DFT results

We ran PW91 on Na2FCl (P4/mmm, No. 123) and found that its calculated electronic band gap is 5.3 eV. We ran DFT (PBE) on a two-dimensional structure of boron antimonide (under an in-plane biaxial strain of +2%) (remark: without LO-TO splitting) and found that its maximum zone-center phonon frequency (no LO-TO splitting) is 648 cm⁻¹. Measurements on In0.5Ga1.5O3 (alloy, monoclinic beta-Ga2O3 type (dominant), C2/m) find a band gap of 4.55 eV (film). We ran MS2 on ordered In0.5Ga1.5O3 (R3, No. 146) and found that its calculated electronic band gap is 2.6 eV. Experimentally, ZnTiO3 (R3c) has a = 5.095, c = 13.718 Å (LiNbO3 type). Experimentally, ZnTiO3 (R-3) has a density of 5.12 g/cm³ (298 K). When LiNbO3-type zinc metatitanate is calculated with DFT (PBE), the lattice parameter a is 5.140 Å, the cell parameter along the c axis is 13.94 Å, the ρ is 5.035 g/cc, the average distance from each atom to its closest neighbor is 1.903 Å, the minimum distance from Ti to its nearest neighbors is 1.868 Å and the maximum first-shell bond length around titanium is 1.868 Å. We ran GFN1-xTB (tight binding) on GeSi7 (Amm2) (-1% biaxial strain in the (100) plane) and found that its V/N is 22 Å³ per atom. We ran DFT (PBE) on Na6CSe (P-6m2, No. 187) and found that its ρ is 2.045 g/cc, its average distance from each atom to its closest neighbor is 2.689 Å, its lattice parameter a is 4.924 Å, its cell parameter along the c axis is 8.854 Å and its mean Se-site bond distance (CN = 11) is 3.201 Å. When TaMo3As4 (P-6m2, No. 187) is calculated with DFT (PBE), the V/N is 17 Å³ per atom. When silver sulfide (Cmcm, No. 63) ((100) in-plane biaxial strain of +2.4%, no out-of-plane cell relaxation) is calculated with DFT (PBEsol), the wavenumber of the lowest-lying optical phonon at the Brillouin zone centre (negative if imaginary) is 27.30 cm⁻¹. When ordered HfS0.5Se0.5Te (P3m1, No. 156) is calculated with rev-vdW-DF2, the V/N is 27 Å³ per atom. We ran r²SCAN+rVV10 on a two-dimensional structure of Mo3Se5S (under an in-plane biaxial strain of +0.75%) (remark: doubtful) and found that its ionization potential is 5.8 eV. When In2Au2O3S3 (C2, No. 5) (+2% (100) biaxial strain) is calculated with DFT (PBEsol), the lattice parameter a is 13.10 Å, the length of lattice vector b is 4.120 Å, the cell parameter along the c axis is 8.519 Å, the ρ is 7.141 g/cc, the average distance from each atom to its closest neighbor is 2.092 Å and the minimum distance from O to its nearest neighbors is 2.081 Å. We ran revPBE on BaAlBO3F2 (P-62c, No. 190) and found that its heat of formation is -3.0 eV per atom. We ran DFT (PBEsol) on ordered Hf0.5Ti0.5S2 (P21/m, No. 11) and found that its heat of formation is -1.4 eV per atom. When La3YO6 (P3m1, No. 156) is calculated with PET-MAD-S 1.6 (machine-learned potential), the V/N is 16 Å³ per atom. We ran HSE06 hybrid DFT on Mo4GaSe8 (F-43m, No. 216) and found that its magnetization M is 0.1 μB per atom. When Sc3InN4 (R-3m) (+0.8% uniaxial strain along [0001]) is calculated with DFT (PBEsol), the calculated electronic band gap is 0.5 eV.